Simulation summary

rev-vdW-DF2 run on alpha-MoTe2 (remark: without LO-TO splitting) finished: highest phonon wavenumber at q = 0 (without LO–TO splitting) = 285 1/cm; vs measured: highest zone-centre phonon 290 cm⁻¹ (micro-Raman)
PET-MAD-S 1.6 (machine-learned potential) run on tetragonal Hf1 N2 Zn1 [I-42d] (remark: without LO-TO splitting) finished: highest phonon wavenumber at q = 0 (without LO–TO splitting) = 718 1/cm